First-principles data

[PBEsol] ordered Cd0.5Zn0.5S (No. 160), v_Zn× defect, 28-atom supercell (remark: doubtful: the moment doesn't fit the electron count, so bands are partly filled on this k-mesh): calculated widest gap near the Fermi level = 1.503 eV, calculated gap between filled and empty levels = 0.000 eV
[HSE06@PBE] yttrium sesquioxide (No. 167), (0001) face, 5.1-Å-thick slab: electron affinity = 1.09 eV; vs lab value: Y2O3 (Ia-3): electron affinity 1.84 eV
[PBE] Ag, (0001) film, about 7 Å thick (remark: doubtful): density of states within about 0.2 eV of the Fermi level = 0.305 states/eV per atom
[PBEsol] Sc2Al, (10-10) film, about 13 Å thick, with Li for the outermost Sc: work function = 3.82 eV
[PBEsol] titanium monoarsenide (No. 194), v_Ti× defect, 32-atom supercell: mean outward shift of the defect site's first shell of neighbours = -0.103 Å, largest shift of a host atom = 0.150 Å
[PBEsol] ordered InP0.2As0.8 (No. 160): lattice constant a = 4.279 Å, lattice constant c = 52.34 Å, density = 5.429 g/cm³, mean distance to the nearest neighbour = 2.608 Å, shortest distance between two atoms = 2.552 Å
[LDA] zirconium(IV) silicate, (001)-cut slab, roughly 8 Å in thickness, outermost O sites occupied by Se: calculated smallest direct gap = 0.711 eV
[PBEsol] HfTi5Cr2N8 (I4/mmm) (remark: not the ground state): formation energy = -1.59 eV/atom
[PBE] Ba2Te3 (No. 109), (110) face, 4.7-Å-thick slab: mean distance to the nearest neighbour = 3.108 Å, distance between the film's outermost nuclei = 2.760 Å, shortest distance between two atoms = 2.797 Å
[r2SCAN] In3GaAlSb5 (R3m), (11-20) surface, 4.5 Å film: ionization energy = 5.10 eV
[r2SCAN+D3(BJ)] LaGa2 (P6/mmm) (remark: doubtful: it includes the strain energy of another functional's geometry): formation energy = -0.82 eV/atom; vs lab value: formation enthalpy -208 kJ/mol (give or take 0.025, by direct synthesis calorimetry)
[PBE+D3(BJ)] diantimony trisulfide, 2D sheet: ionization energy = 5.49 eV
[PBE] ditantalum pentoxide (No. 65), (110) face, 7.4-Å-thick slab: surface energy = 0.53 J/m2
[HSE06@PBE] GeSi2N4 (P21/m), (010) surface, 7.4 Å film: ionization energy = 6.67 eV
[PBE+D3(BJ)] BCu2GaS4 (No. 82), (100) face, 5.1-Å-thick slab (remark: doubtful: it includes the strain energy of another functional's geometry): surface energy = 1.09 J/m2
[PBEsol] bcc elemental iron (No. 229): density of states within about 0.4 eV of the Fermi level = 0.934 states/eV per atom, spin polarisation near the Fermi level = 34.63 %, largest spin moment on one atom = 2.090 μB; vs lab value: ordered moment 2.2 μB (for Fe, polarized neutron diffraction)
[SevenNet-0 (machine-learned potential)] NbPbS2 (No. 194), Te_S defect, sublattice concentration 1/16: substitution energy = 1.10 eV
[PBE+D3(BJ)] ordered GaSb0.5As0.5 (No. 99), 2D sheet, 1L: mean distance to the nearest neighbour = 2.635 Å, height between the outermost atoms = 3.434 Å, lattice constant a = 4.106 Å
[r2SCAN] chalcopyrite zinc germanium diarsenide: volume = 22.6 Å³/atom; vs lab value: volume 22.40 Å³/atom (diffraction)
[vdW-DF2] titanium orthosilicate (No. 109) (remark: doubtful: it includes the strain energy of another functional's geometry): energy of mixing from TiO2 and SiO2 in the P42/mnm structure = 78.80 meV/atom
[AM05] ordered GaSe0.5S0.5, 2D sheet: electron affinity = 3.52 eV
[PBE] CdPbSeTe (No. 160), Sb_Se defect, sublattice concentration 1/7 (remark: doubtful: it includes the strain energy of another functional's geometry): substitution energy = 1.52 eV
[LDA] SnPtS2Se2, sheet: ionization energy = 5.58 eV
[PBEsol] GeSiCSn (P3m1), (11-20) surface, 7.4 Å film: ionization energy = 4.60 eV
[r2SCAN] ordered Zr0.5Ti0.5WN (No. 38), (010) face, 10.6-Å-thick slab (remark: doubtful: the cells may differ in a second way, such as a distortion that only some of them made, so their differences needn't come from the stated change): density of states within about 0.2 eV of the Fermi level = 0.584 states/eV per atom
[PET-OMat-S (machine-learned potential)] Ni4Pt3 (No. 12), (100) face, 5.3-Å-thick slab: surface energy = 2.41 J/m2
[HSE06] ordered ZnS0.5Te0.5 (No. 156), (11-20) face, 6.1-Å-thick slab: ionization energy = 6.16 eV
[PBEsol] molybdenum digermanide (No. 62), (100) face, 9.5-Å-thick slab: work function = 4.84 eV
[vdW-DF-cx] boron monophosphide, (110)-cut slab, roughly 10 Å in thickness, outermost P sites occupied by Sb: work function = 3.97 eV
[LAK] In3Ga2As5 (I-4m2), (100) surface, 8.5 Å film: electron affinity = 3.91 eV
[r2SCAN] C4Hf2NbV (No. 47): lattice constant a = 3.182 Å, lattice constant b = 4.479 Å, lattice constant c = 6.353 Å
[PBEsol] Pb3S2Se (No. 139), (110) face, 6.0-Å-thick slab: electron affinity = 3.01 eV